According to DFT-PBE, ordered W₀.₅Mo₀.₅N (space group P6̄m2, No. 187) (biaxially strained by +2% in the (0001) plane) has a volume of 10.6 Å3/atom.
At the PET-OMat-S (machine-learned potential) level, Nb₂WVO₈ (space group C2/m, No. 12) (remark: not the ground state; doubtful: it relaxed to a cell whose proportions differ from the given one's by over 8%) shows a volume of 12.0 Å3/atom.
Experiment gives CoPt (P4/mmm) a volume of 13.34 Å³/atom (diffraction). According to DFT-PBEsol, L11 CoPt (space group R3̄m, No. 166) (FM state) has a volume of 13.0 Å3/atom.
According to PET-OMat-S (machine-learned potential), ordered PbSi₀.₅Ge₁.₅ (space group Cm, No. 8) has a volume of 29.3 Å3/atom.
According to SevenNet-0 (machine-learned potential), CeO (space group Fm3̄m, No. 225) (biaxially strained by -1.5% in the (111) plane) has a volume of 15.3 Å3/atom.
At the PBEsol+U level, BaSrTi₂O₆ (space group Pm, No. 6) (at p = 6 GPa) (remark: doubtful) shows a volume of 12.0 Å3/atom.
At the DFT-PBE level, Ga₄P₂AsSb (space group Amm2, No. 38) (uniaxial [100] strain of +1.5%) shows a volume of 23.9 Å3/atom.
As measured, CsF (Fm-3m) has a volume of 27.11 Å³/atom (diffraction). At the DFT-PBEsol level, rock-salt CsF (space group Fm3̄m, No. 225) shows a volume of 26.5 Å3/atom.
When VPd3 (I4/mmm) is measured, the volume is 14.34 Å³/atom (diffraction). At the MACE-MPA-0 (machine-learned potential) level, VPd₃ (space group Fmmm, No. 69) shows a volume of 14.8 Å3/atom.
At the DFT-PBE level, ordered PbS₀.₅Se₀.₅ (space group R3̄m, No. 166) shows a volume of 28.5 Å3/atom.
In the lab, unstrained VF2 (P42/mnm) shows a volume of 12.44 Å³/atom (diffraction). According to MACE-MPA-0 (machine-learned potential), rutile-type VF₂ (biaxially strained by -1% in the (001) plane) has a volume of 12.8 Å3/atom.
When In (I4/mmm) is measured, the volume is 26.14 Å³/atom (diffraction). At the DFT-PBEsol level, In (space group Pm3̄m, No. 221) shows a volume of 27.3 Å3/atom.